DFT results

When titanium(IV) oxide (P6₃/mmc, no. 194) is calculated with r2SCAN meta-GGA, the V/N is 24.3 Å3/atom. Measurements on TiO2 (P42/mnm) find a volume of 10.41 Å³/atom (diffraction). When CsMg₄As₃ (P4/mmm, no. 123) is calculated with TM, the V/N is 26.1 Å3/atom. We ran SevenNet-0 (machine-learned potential) on Ba6O5F (C2/m) and found that its V/N is 22.6 Å3/atom. When titanium(II) bromide (C2/m, no. 12) is calculated with CHGNet 0.3.0+D3(BJ) (machine-learned potential), the V/N is 22.9 Å3/atom. We ran SevenNet-l3i5 (machine-learned potential) on NbNiAs (Pnma, no. 62) and found that its V/N is 14.4 Å3/atom. We ran MACE-MPA-0 (machine-learned potential) on RbO₄Br (Pnma, no. 62) and found that its V/N is 19.9 Å3/atom. We ran r2SCAN meta-GGA on HfNiGe₂ (Pmn2₁, no. 31) and found that its V/N is 16.0 Å3/atom. When Ti₁₂Zn₃Sn (Im3̄m, no. 229) is calculated with SG4, the V/N is 16.0 Å3/atom. When La8Sb5S3 (R-3m) is calculated with r2SCAN+D3(BJ)-ATM, the V/N is 31.2 Å3/atom. When Li4Hf3TiRh4Pb4 (P-43m) is calculated with HSE06 hybrid DFT, the V/N is 16.6 Å3/atom. We ran HSE12s on CaMgAg₅ (I4̄m2, no. 119) and found that its V/N is 20.6 Å3/atom. We ran DFT (PBEsol) on Y₃ScSb₃Te (Amm2, no. 38) and found that its V/N is 27.6 Å3/atom.